DFT results

CdC₂O₄·3H₂O (space group P-1)
functional: r2SCAN+rVV10
remark: without LO-TO splitting
highest-frequency Γ mode without LO–TO splitting: 3668 cm⁻¹

AgTiMoO₆ (space group P1)
functional: r2SCAN
remark: without LO-TO splitting
highest-frequency Γ mode without LO–TO splitting: 822 cm⁻¹

celsian-type BaAl₂Ge₂O₈
functional: r2SCAN
remark: without LO-TO splitting
highest-frequency Γ mode without LO–TO splitting: 980 cm⁻¹

Cu2HgSnTe3S (space group Cm)
functional: r2SCAN+rVV10
remark: without LO-TO splitting
highest-frequency Γ mode without LO–TO splitting: 296 cm⁻¹

Al₂Si₂O₅(OH)₄ (space group Cc)
functional: r2SCAN+rVV10
remark: without LO-TO splitting
highest-frequency Γ mode without LO–TO splitting: 3867 cm⁻¹
experiment: Al2Si2O5(OH)4 (P1): highest zone-centre phonon = 3684 cm⁻¹ (powder, Raman)

PtO2N2 (space group R-3m)
functional: r2SCAN+rVV10
remark: without LO-TO splitting
highest-frequency Γ mode without LO–TO splitting: 2411 cm⁻¹

Sr₁₂Bi₄PN₃ (space group Im-3m)
functional: r2SCAN+rVV10
remark: has imaginary modes; without LO-TO splitting
highest-frequency Γ mode without LO–TO splitting: 413 cm⁻¹

Ca₂AuBi (space group Fm-3m)
functional: r2SCAN+rVV10
remark: without LO-TO splitting
highest-frequency Γ mode without LO–TO splitting: 178 cm⁻¹

AuAsO₂ (space group C2)
functional: r2SCAN+rVV10
remark: without LO-TO splitting
highest-frequency Γ mode without LO–TO splitting: 836 cm⁻¹

BaMn₂As₂ (space group I4/mmm)
functional: r2SCAN
remark: without LO-TO splitting
highest-frequency Γ mode without LO–TO splitting: 239 cm⁻¹
experiment: highest zone-centre phonon = 230 cm⁻¹ (tetragonal ThCr2Si2-type, single crystal, 300 K, infrared reflectivity)

Y4Al4O11 (space group Pm)
functional: r2SCAN
remark: without LO-TO splitting
highest-frequency Γ mode without LO–TO splitting: 731 cm⁻¹

Ag₂S₂O₇ (space group P-1)
functional: r2SCAN
remark: without LO-TO splitting
highest-frequency Γ mode without LO–TO splitting: 1261 cm⁻¹

V₂MoSe₄S₂ (space group P3m1)
functional: r2SCAN+rVV10
remark: has imaginary modes; without LO-TO splitting
highest-frequency Γ mode without LO–TO splitting: 454 cm⁻¹

Ag₂GeS₃ (space group Cc)
functional: r2SCAN
remark: without LO-TO splitting
highest-frequency Γ mode without LO–TO splitting: 414 cm⁻¹

DyPt₃B (space group P4mm)
functional: r2SCAN
remark: without LO-TO splitting
highest-frequency Γ mode without LO–TO splitting: 618 cm⁻¹

dolomite-type SrMg(CO₃)₂
functional: r2SCAN
remark: without LO-TO splitting
highest-frequency Γ mode without LO–TO splitting: 1453 cm⁻¹

pyrite-type PbO2 (space group Pa-3)
functional: r2SCAN
remark: without LO-TO splitting
highest-frequency Γ mode without LO–TO splitting: 555 cm⁻¹
experiment: PbO2 (P42/mnm): highest zone-centre phonon = 653 cm⁻¹ (Raman)

CuScS₂ (space group Pnma)
functional: r2SCAN
remark: without LO-TO splitting
highest-frequency Γ mode without LO–TO splitting: 396 cm⁻¹

CuScSnSeS2 (space group Cmcm)
functional: r2SCAN
remark: has imaginary modes; without LO-TO splitting
highest-frequency Γ mode without LO–TO splitting: 298 cm⁻¹

Ba₃Ho₂Cu₂PtO₁₀ (space group C2/m)
functional: r2SCAN
remark: without LO-TO splitting
highest-frequency Γ mode without LO–TO splitting: 636 cm⁻¹

AgVP₂Se₆ (space group P1)
functional: r2SCAN+rVV10
remark: without LO-TO splitting
highest-frequency Γ mode without LO–TO splitting: 498 cm⁻¹
experiment: AgVP2Se6 (C2): highest zone-centre phonon = 511 cm⁻¹ (295 K, Raman scattering)

Ag2HgSnTe2Se2 (space group Fmm2)
functional: r2SCAN+rVV10
remark: has imaginary modes; without LO-TO splitting
highest-frequency Γ mode without LO–TO splitting: 209 cm⁻¹

L12 HfAl₃
functional: r2SCAN
remark: without LO-TO splitting
highest-frequency Γ mode without LO–TO splitting: 327 cm⁻¹

Ca2Mg(BO3)2 (space group C2/m)
functional: r2SCAN
remark: without LO-TO splitting
highest-frequency Γ mode without LO–TO splitting: 1314 cm⁻¹

TaMo₂O₆ (space group P4₂nm)
functional: r2SCAN+U
remark: has imaginary modes; without LO-TO splitting
highest-frequency Γ mode without LO–TO splitting: 808 cm⁻¹

BiIn₃S₆ (space group P2₁/m)
functional: r2SCAN+rVV10
remark: without LO-TO splitting
highest-frequency Γ mode without LO–TO splitting: 351 cm⁻¹

Mg2AsN3 (space group Cmc21)
functional: r2SCAN
remark: without LO-TO splitting
highest-frequency Γ mode without LO–TO splitting: 838 cm⁻¹

Ga8SbAs7 (space group F-43m)
functional: r2SCAN
remark: without LO-TO splitting
highest-frequency Γ mode without LO–TO splitting: 260 cm⁻¹

Fe2Sc2O7 (space group Fd-3m)
functional: r2SCAN+U
remark: without LO-TO splitting
highest-frequency Γ mode without LO–TO splitting: 682 cm⁻¹

La3Ni2B2N3 (space group I4/mmm)
functional: r2SCAN
remark: without LO-TO splitting
highest-frequency Γ mode without LO–TO splitting: 1004 cm⁻¹

C12H2AgCl2N4 (space group P2/c)
functional: r2SCAN+rVV10
remark: without LO-TO splitting
highest-frequency Γ mode without LO–TO splitting: 3192 cm⁻¹

In₂TiF₆ (space group P-3m1)
functional: r2SCAN+U
remark: has imaginary modes; without LO-TO splitting
highest-frequency Γ mode without LO–TO splitting: 579 cm⁻¹